Computed values

Formula  Space group  Case  Theory  Remark  Result  measured
4H-SiC  P63mc  -  DFT-PBEsol  -  lattice constant a 3.078 Å; lattice constant c 10.07 Å; density 3.223 g/cm³; mean distance to the nearest neighbour 1.884 Å; shortest distance from Si to its first shell of neighbours 1.883 Å; longest distance from Si to its first shell of neighbours 1.894 Å  a = 3.08 Å (4H, may contain about 1 at% Al, X-ray diffraction), density = 3.2 g/cm³ (4-layer polytype, ceramic, sintered, mixed 4H/6H, powder with 1.69 wt% O)
macedonite (lead titanate)  -  (001) plane strained biaxially by +1.6%  DFT-PBEsol  -  lattice constant a 3.937 Å; lattice constant c 4.048 Å; density 8.022 g/cm³; mean distance to the nearest neighbour 2.016 Å; shortest distance from Ti to its first shell of neighbours 1.787 Å; longest distance from Ti to its first shell of neighbours 1.988 Å  unstrained PbTiO3 (P4mm): density = 7.9 g/cm³ (single crystal); unstrained PbTiO3 (tetragonal perovskite, P4mm): a = 3.904, c = 4.15 Å (298 K)
KNb4O5F  P4/mmm  -  DFT-r2SCAN  -  lattice constant a 4.161 Å; lattice constant c 8.374 Å; density 5.838 g/cm³; mean distance to the nearest neighbour 2.171 Å  a = 4.155, c = 8.377 Å (diffraction)
trigonal GeGa4Te7  No. 164  -  PBE+D3(BJ)  -  lattice constant a 4.084 Å; lattice constant c 21.51 Å; density 6.654 g/cm³; mean distance to the nearest neighbour 2.804 Å  -
tetragonal copper gallium sulfide  No. 123  uniaxially strained by +1% along [001]  DFT-PBEsol  -  lattice constant a 3.521 Å; lattice constant c 4.960 Å; density 5.331 g/cm³; mean distance to the nearest neighbour 2.480 Å; shortest distance from Ga to its first shell of neighbours 2.480 Å; longest distance from Ga to its first shell of neighbours 2.490 Å  unstrained CuGaS2 (chalcopyrite, I-42d): density = 4.29 g/cm³
AgLiTaNbO6  R3  -1% uniaxial strain along [0001]  DFT-PBE  -  lattice constant a 5.445 Å; lattice constant c 13.92 Å; density 6.756 g/cm³; mean distance to the nearest neighbour 1.982 Å; shortest distance from Li to its first shell of neighbours 2.168 Å; longest distance from Li to its first shell of neighbours 2.318 Å  -
L10 PtMn  -  -  DFT-PBEsol  not the ground state  lattice constant a 2.865 Å; lattice constant c 3.520 Å; density 14.37 g/cm³; mean distance to the nearest neighbour 2.684 Å; shortest distance from Mn to its first shell of neighbours 2.684 Å; longest distance from Mn to its first shell of neighbours 2.865 Å  a = 2.726, c = 3.712 Å (diffraction)
orthorhombic GdFeAl  No. 38  -  PBE+U  -  lattice constant a 8.785 Å; lattice constant b 5.464 Å; lattice constant c 9.315 Å  -
calcite-type vanadium borate  -  (0001) plane strained biaxially by +1.2%  DFT-PBEsol  -  lattice constant a 4.653 Å; lattice constant c 14.20 Å; density 4.108 g/cm³; mean distance to the nearest neighbour 1.515 Å; shortest distance from O to its first shell of neighbours 1.389 Å; longest distance from O to its first shell of neighbours 1.389 Å  unstrained VBO3 (R-3c): a = 4.573, c = 14.32 Å (diffraction)
HfZr2TaMo2  Imm2  -  DFT-PBEsol  -  lattice constant a 5.228 Å; lattice constant b 5.732 Å; lattice constant c 7.605 Å; density 10.69 g/cm³; mean distance to the nearest neighbour 2.813 Å; shortest distance from Zr to its first shell of neighbours 2.713 Å  -
BaY2Cr2O7  C2/m  -  PBE+U  -  lattice constant a 5.631 Å; lattice constant b 19.52 Å; lattice constant c 5.576 Å; β of the conventional cell 90.20 °  -
orthorhombic ScFe2Ge2  No. 57  -  DFT-PBE  -  lattice constant a 7.662 Å; lattice constant b 7.256 Å; lattice constant c 5.178 Å  -
monoclinic In2GaAs2Sb  No. 8  (100) plane strained biaxially by +0.8%  DFT-r2SCAN  -  lattice constant a 14.30 Å; lattice constant b 4.346 Å; lattice constant c 6.166 Å; density 5.472 g/cm³; mean distance to the nearest neighbour 2.574 Å; shortest distance from As to its first shell of neighbours 2.462 Å  -
orthorhombic PtAgCuAl  No. 47  -  DFT-r2SCAN  -  lattice constant a 3.554 Å; lattice constant b 3.899 Å; lattice constant c 4.158 Å; density 11.34 g/cm³; mean distance to the nearest neighbour 2.638 Å; shortest distance from Pt to its first shell of neighbours 2.638 Å  -
La2Co3Ni9P7  P-6  -  DFT-PBE  -  lattice constant a 9.144 Å; lattice constant c 3.729 Å  -
HfWO4  P21  -  DFT-PBEsol  -  lattice constant a 5.028 Å; lattice constant b 4.997 Å; lattice constant c 5.260 Å; density 10.97 g/cm³; mean distance to the nearest neighbour 2.047 Å; β of the conventional cell 102.4 °  -
monoclinic Ta2Nb2AsBi3  No. 5  (001) plane strained biaxially by -2%  DFT (LDA)  -  lattice constant a 5.113 Å; lattice constant b 11.96 Å; lattice constant c 5.252 Å; density 12.92 g/cm³; mean distance to the nearest neighbour 2.671 Å; shortest distance from Bi to its first shell of neighbours 2.705 Å  -
monoclinic TaNbW2C4  No. 10  (100) plane strained biaxially by +0.5%  DFT-r2SCAN  -  lattice constant a 5.388 Å; lattice constant b 3.144 Å; lattice constant c 5.441 Å; density 13.20 g/cm³; mean distance to the nearest neighbour 2.203 Å; shortest distance from W to its first shell of neighbours 2.193 Å  -
zinc oxide  -  -  PBE+D3(BJ)  -  lattice constant a 3.255 Å; lattice constant c 5.256 Å; density 5.603 g/cm³; mean distance to the nearest neighbour 1.984 Å; shortest distance from Zn to another atom 1.984 Å  a = 3.249, c = 5.207 Å (wurtzite, 298 K, natural zincite), density = 5.66 g/cm³ (hexagonal)
trigonal VSnSe4  No. 164  -  PBE+D3(BJ)  -  lattice constant a 3.648 Å; lattice constant c 11.63 Å; density 6.013 g/cm³; mean distance to the nearest neighbour 2.612 Å; shortest distance from Se to its first shell of neighbours 2.545 Å; longest distance from Se to its first shell of neighbours 2.679 Å  -
rhombohedral cadmium chloride  No. 166  -  PBE+D3(BJ)  -  lattice constant a 3.864 Å; lattice constant c 17.57 Å; density 4.021 g/cm³; mean distance to the nearest neighbour 2.657 Å; shortest distance from Cd to its first shell of neighbours 2.657 Å; longest distance from Cd to its first shell of neighbours 2.657 Å  a = 3.854 Å (CdCl2 type), density = 4.05 g/cm³ (298 K)
orthorhombic Co4HfZrSi4  No. 65  -  DFT-PBEsol  -  lattice constant a 5.228 Å; lattice constant b 9.556 Å; lattice constant c 5.228 Å; density 7.856 g/cm³; mean distance to the nearest neighbour 2.346 Å; shortest distance from Si to its first shell of neighbours 2.217 Å  -
orthorhombic Hf2Ti2CN3  No. 25  (010) plane strained biaxially by +1.5%  DFT-PBE  -  lattice constant a 3.183 Å; lattice constant b 4.422 Å; lattice constant c 6.346 Å; density 9.422 g/cm³; mean distance to the nearest neighbour 2.199 Å; shortest distance from C to its first shell of neighbours 2.211 Å  -
CdSn5S6  Pm  -  r²SCAN+rVV10  -  lattice constant a 5.955 Å; lattice constant b 3.999 Å; lattice constant c 12.08 Å; density 5.253 g/cm³; mean distance to the nearest neighbour 2.618 Å; β of the conventional cell 99.27 °  -
In5Sn  R32  +1% biaxial strain in the (0001) plane  DFT-PBEsol  -  lattice constant a 5.861 Å; lattice constant c 15.78 Å; density 7.351 g/cm³; mean distance to the nearest neighbour 3.261 Å; shortest distance from In to its first shell of neighbours 3.257 Å; longest distance from In to its first shell of neighbours 3.393 Å  -
triclinic Pd3In2MnO8  No. 2  -  PBE+U  -  lattice constant a 5.704 Å; lattice constant b 6.119 Å; lattice constant c 6.258 Å  -
monoclinic HfMn3Fe3Ge6  No. 3  uniaxially strained by +2% along [100]  DFT-PBEsol  -  lattice constant a 5.066 Å; lattice constant b 7.948 Å; lattice constant c 4.991 Å; density 9.043 g/cm³; mean distance to the nearest neighbour 2.486 Å; shortest distance from Ge to its first shell of neighbours 2.451 Å  -
monoclinic Pd2GeSi  No. 4  (001) plane strained biaxially by +1.6%  DFT-PBEsol  -  lattice constant a 5.031 Å; lattice constant b 4.781 Å; lattice constant c 4.991 Å; density 8.732 g/cm³; mean distance to the nearest neighbour 2.501 Å; shortest distance from Ge to its first shell of neighbours 2.622 Å  -
rhombohedral RbLuAsI  No. 160  under 2 GPa pressure  DFT-PBEsol  -  lattice constant a 4.184 Å; lattice constant c 24.50 Å; density 6.201 g/cm³; mean distance to the nearest neighbour 2.970 Å; shortest distance from Lu to its first shell of neighbours 2.696 Å; longest distance from Lu to its first shell of neighbours 2.696 Å  -
triclinic TaNbW2S8  No. 1  (100) plane strained biaxially by -1%  r²SCAN+D3(BJ)  -  lattice constant a 3.218 Å; lattice constant b 5.589 Å; lattice constant c 12.65 Å; density 6.770 g/cm³; mean distance to the nearest neighbour 2.411 Å; shortest distance from Ta to its first shell of neighbours 2.432 Å  -
trigonal NaSrNiF6  No. 163  -  PBE+U  -  lattice constant a 5.567 Å; lattice constant c 10.08 Å  -
rhombohedral GeSb2S2Te2  No. 160  (0001) plane strained biaxially by +3%  rev-vdW-DF2  -  lattice constant a 4.196 Å; lattice constant c 38.14 Å; density 5.443 g/cm³; mean distance to the nearest neighbour 2.862 Å; shortest distance from Te to its first shell of neighbours 2.982 Å; longest distance from Te to its first shell of neighbours 3.298 Å  -